Computed values

CrSBr (P4_2/mmc)
functional: HSE06
calculated band gap: 1.35 eV
experimental value: CrSBr (Pmmn): optical gap = 1.34 eV (295 K, exciton resonance from polarised reflectance)

Mg2BeBr6 (P-31m)
functional: HSE06
calculated band gap: 5.58 eV

Pt5Sn2Bi4 (R-3m)
functional: LDA
calculated band gap: 0.00 eV

KLiCuF5 (Amm2)
functional: r²SCAN
calculated band gap: 0.06 eV

La4O4Se3 (Amm2)
functional: r²SCAN
calculated band gap: 1.80 eV
experimental value: band gap = 1.89 eV (diffuse reflectance)

rock-salt GeSe
functional: r2SCAN+D4
calculated band gap: 0.00 eV
experimental value: GeSe (Pnma): band gap = 1.08 eV (indirect)

SrBrCl (P4/nmm)
functional: HSE06
calculated band gap: 5.62 eV

Ruddlesden–Popper Sr3Zr2O7 (Cmc2_1)
functional: HSE06
calculated band gap: 5.37 eV

KLaPdO3 (C2/m)
functional: HSE06
calculated band gap: 2.17 eV

In3TeI (Cmcm)
functional: HSE06
calculated band gap: 0.00 eV

TlIn3Br4 (Pmm2)
functional: DD-RSH-CAM with spin-orbit coupling
calculated band gap: 1.66 eV

Li5MgSn2 (I-42d)
functional: r²SCAN
calculated band gap: 0.00 eV

AgTaS3 (Cmcm)
functional: vdW-DF3-opt2
calculated band gap: 0.00 eV

Li5Ca4MgAs5 (R3m)
functional: HSE06
calculated band gap: 1.80 eV

BaCaAs (I4/mmm)
functional: r2SCAN+rVV10
calculated band gap: 0.00 eV

MgMnSeS (P4/nmm)
functional: HSE06
calculated band gap: 2.49 eV

SrInGa (Pnma)
functional: r²SCAN
calculated band gap: 0.00 eV

LiAgNb2O6 (R3)
functional: r²SCAN
calculated band gap: 2.58 eV

SrSn2Cl6 (Pnma)
functional: HSE06
calculated band gap: 4.09 eV

CuRhO2 (P6_3/mmc)
functional: an optimally tuned hybrid with spin-orbit coupling
calculated band gap: 2.43 eV
experimental value: CuRhO2 (3-layer polytype, R-3m): band gap = 1.9 eV (powder, absorption edge in diffuse reflectance)

KPd2Se3 (R-3m)
functional: HSE06
calculated band gap: 1.13 eV

NH4In2I3 (P-42m)
functional: DD-r2SCANH with spin-orbit coupling
calculated band gap: 2.57 eV

Ga2Te11(NH2)2 (P1)
functional: HSE06+D3
calculated band gap: 1.19 eV

In4Te4SeS (Pc)
functional: HSE06
calculated band gap: 1.80 eV

sphalerite-type CdSe
functional: HSE06
calculated band gap: 1.51 eV
experimental value: band gap = 1.7 eV (zincblende, 300 K)

Ba2LaSbO6 (R-3)
functional: HSE06
calculated band gap: 5.94 eV

ZnGeTe5 (I-4)
functional: DD-r2SCANH with spin-orbit coupling
calculated band gap: 1.00 eV

ilmenite-type CdTiO3
functional: HSE06
calculated band gap: 4.66 eV
experimental value: CdTiO3 (R-3): band gap = 4.03 eV (film, 174.85 nm, UV-Vis transmission)

Ge3SiS2F6 (P31m)
functional: r²SCAN
calculated band gap: 1.85 eV

K2ZnOS (Ima2)
functional: HSE06
calculated band gap: 3.60 eV

GaBr3 (P21/c)
functional: HSE06+D3
calculated band gap: 4.48 eV

Li2SrGeS4 (I-42m)
functional: HSE06
calculated band gap: 3.12 eV
experimental value: band gap = 3.75 eV (tetragonal)